First-principles data

Crystal & Symmetry & System & Method & Remark & Result & measured \\
\hline
t-LaNbO$_4$(001) slab & - & 8.8 Å thick film & rev-vdW-DF2 & - & valence band maximum below the vacuum level 7.1 eV & - \\
GeSc$_2$Se$_2$Te$_2$ & Imm2 & - & r2SCAN & - & unit-cell edge length a 5.687 Å; b lattice parameter 5.750 Å; c 11.38 Å & - \\
Si$_5$GeP$_6$ & - & two-dimensional (2D) nanosheet & PBEsol & - & valence band maximum below the vacuum level 5.7 eV & - \\
MoSSe & - & neutral Mo-on-Se antisite in a sheet, 36-atom cell & HSE06 & doubtful & calculated widest DOS gap near the Fermi level E$_F$ 1.372 eV & - \\
MgCdZn$_2$S$_4$ & P3m1 & neutral Zn-on-Cd antisite defect, 32-atom supercell, elemental reference states & PBE & - & formation energy E$_f$ -0.4 eV & - \\
Ag2PdSn & P3m1 & (11-20) surface, 7.7 Å film & r2SCAN & - & vacuum work function 4.2 eV & - \\
rock-salt MgSe & Fm-3m & (001) surface, 8.2 Å film & LDA & - & valence band maximum below the vacuum level 5.5 eV & - \\
GaAlN$_2$(11-20) slab & P3m1 & 6.3 Å thick film & PET-OMat-S (machine-learned potential) & - & surface formation energy 1.9 J m⁻² & - \\
Bi4O4IBr3 & Pm & - & PBEsol & - & average high-frequency dielectric constant 7.118; long-wavelength index of refraction (isotropic average) 2.668 & - \\
zinc-blende AlP & - & As replacing P, on 1 of 27 sublattice sites & PBE & - & energy of substitution 0.4 eV & - \\
Sn$_2$Ge$_2$AsS$_2$Cl & Pm & - & LDA & - & electron effective mass 0.34 m_0 & - \\
ordered HfS0.5Se0.5Te & Cm & sheet, 2L & PBE+D3(BJ) & - & average nearest-neighbor distance 2.673 Å; height difference Δz between the highest and lowest atoms 10.29 Å; mean interlayer spacing ⟨d⟩ 6.496 Å & - \\
V$_2$HfTa$_2$C$_5$ & Imm2 & - & PBE & - & unit-cell edge length a 3.121 Å; b lattice parameter 4.405 Å; c 15.55 Å; density 10.91 g cm⁻³; average nearest-neighbor distance 2.177 Å; shortest interatomic contact 2.153 Å & - \\
Cu$_2$InGaO$_4$ & C2/m & neutral missing Ga atom, 32-atom supercell, elemental reference states & SevenNet-0 (machine-learned potential) & - & formation energy E$_f$ 4.9 eV & - \\
HfTiN$_2$ & Pmmn & neutral missing Ti atom, 32-atom supercell, elemental reference states & PBEsol & - & formation energy E$_f$ 3.3 eV & - \\
β-La(001) slab & - & 15.4 Å thick film & r2SCAN & - & vacuum work function 2.7 eV & La (phase not stated): work function 3.3 eV (thermionic) \\
K$_4$Sn$_5$Si$_7$P$_{12}$ & Pm & - & PET-OMAD-S (machine-learned potential) & - & ΔH$_f$ -0.2 eV/atom & - \\
Li$_4$MnFe$_3$As$_4$O$_{16}$ & Pm & - & WC & not the ground state & largest atomic spin magnetic moment 4.380 μ_B & - \\
β-InSe & P6$_3$/mmc & Cl replacing Se, on 1 of 16 sublattice sites & PBE+D3(BJ) & doubtful: the moment doesn't fit the electron count, so bands are partly filled on this k-mesh & calculated widest DOS gap near the Fermi level E$_F$ 0.300 eV; calculated HOMO-LUMO energy gap ΔE$_{HL}$ 0.000 eV & undoped InSe (P63/mmc): band gap 1.34 eV (12 K, photoluminescence) \\
WMoO6 & P4cc & - & PBEsol & - & volume per atom 13 A^3/atom & - \\
GeSi$_5$N$_8$ & Pm & neutral N interstitial, 28-atom simulation cell & PBE0@PBE & - & calculated HOMO-LUMO energy gap ΔE$_{HL}$ 2.926 eV; total magnetic moment per cell 1 μ_B; largest atomic spin magnetic moment 0.182 μ_B & - \\
KNa3Ta2Nb2O12 & P-4m2 & - & SevenNet-l3i5+D3(BJ) (machine-learned potential) & - & frequency of the highest optical mode at Γ in the computed cell 927.0 cm⁻¹ & - \\
TlPb & - & (11-20) film, about 10 Å thick ({110} on the underlying cubic axes), with Sn for the outermost Pb & LDA & - & vacuum work function 4.2 eV & - \\
SnGe$_3$ & Fmm2 & neutral missing Ge atom (next to 3 Ge and 1 Sn), 32-atom simulation cell, Sn-rich chemical potentials & r2SCAN & doubtful: a label or description may not fit the structure that was computed & formation energy E$_f$ 1.9 eV & - \\